r2SCAN+rVV10 gives Pd₂SrZn₂ (I4/mmm, No. 139) a shear modulus μ of 22 GPa and an elastic modulus (E) of 62 GPa. r2SCAN+U gives Mg₂Mo₃O₈ (P6₃mc, No. 186) a shear modulus μ of 84.5 GPa and an elastic modulus (E) of 219 GPa. r2SCAN+U gives Cs₂NiO₃ (Cmcm, No. 63) a magnetic moment of 0.00 μB per atom. DFT-PBE gives BaO₆Se₂Zn (P2₁/m, No. 11) a magnetic moment of 0.00 μB per atom. r2SCAN+rVV10 predicts that BaBe₄N₄Pd (P4/mcc, No. 124) has a magnetic moment of 0.00 μB per atom. r2SCAN+U predicts that Cs4Mn3V4O15 (R3) has a volumetric mass density of 3.69 g cm⁻³ and an energy above the convex hull of competing phases of 54 meV/atom. DFT-r2SCAN predicts that AlGd₂Ge₂ (P4/mbm, No. 127) has an atomic volume of 21.6 A^3/atom. Measurements on AlGd2Ge2 (C2/c) find a volume of 21.62 Å³/atom (diffraction). DFT-r2SCAN predicts that Rh₂SiZn (Fm3̄m, No. 225) has an atomic volume of 12.8 A^3/atom.